Computed values

Calculations on Fe2PtNi5 in #123 with PBE yield a density of states N(E) averaged over approximately E_F ± 0.2 eV of 0.803 states/eV per atom, a spin polarization ratio near the Fermi energy of -61.78 % and a maximum site-projected spin moment of 2.917 Bohr magnetons.
With r2SCAN, we obtain for magnesium niobate in #60 (under +2.25% shear between [100] and [010]) a theoretical band gap E_g of 4.07 eV. Experimentally, unstrained MgNb2O6 (Pbcn) has an optical gap of 4.2 eV (single crystal, 15 K, optical absorption edge).